First-principles data

1. Na3TaS4 (space group P-421c): HSE06 hybrid DFT calculated E_g 3.15 eV
2. β-AgVO3 (space group #8): r2SCAN meta-GGA calculated E_g 1.74 eV
3. NaCuMnTe2 (space group #156): HSE06 hybrid DFT calculated E_g 1.86 eV
4. Na6(C2)(CN2)2 (space group C2/m): r2SCAN meta-GGA calculated E_g 3.78 eV
5. rock-salt PaAs: r2SCAN meta-GGA calculated E_g 0.00 eV
6. YScF6 (space group #2): r2SCAN meta-GGA calculated E_g 6.80 eV
7. Ba2CoRhO6 (space group Fm-3m): r2SCAN+U calculated E_g 0.00 eV
8. TiClF3 (space group #12): r2SCAN+rVV10 calculated E_g 3.08 eV
9. MoTe2 (space group #194): HSE06 hybrid DFT calculated E_g 1.34 eV [measured: MoTe2 (2H, P63/mmc): band gap 0.88 eV (300 K, infrared measurement at ambient conditions)]
10. BaBiO2I (space group Cmcm): DD-r2SCANH with spin-orbit coupling calculated E_g 4.58 eV
11. LiB (space group #166): HSE06 hybrid DFT calculated E_g 0.00 eV
12. NaBa2Sb (space group #225): HSE06 hybrid DFT calculated E_g 0.00 eV
13. CuCoSe2Br4 (space group #9): r2SCAN+rVV10 calculated E_g 0.45 eV
14. LuAlO3 (space group #74): HSE06 hybrid DFT calculated E_g 6.25 eV
15. ZnZr(BO3)2 (space group R-3): HSE06 hybrid DFT calculated E_g 5.95 eV
16. Li2BeP4O12 (space group P-421c): DD-RSH-CAM calculated E_g 11.05 eV